Computed values

Crystal	Symmetry	Method	Result	experiment
monoclinic Ga2S3	-	r2SCAN-L	a-axis lattice constant 11.249 Å; unit cell dimension b 6.457 Å; c-axis length 7.066 Å; β 121.09 °	a = 11.127, b = 6.412, c = 7.038 Å (monoclinic alpha'-Ga2S3, 300 K, powder XRD, on the paper's own axes)
As2GeMn	No. 122	r2SCAN+D4	spin magnetic moment μ_S on the manganese atom 4.06 μ_B	-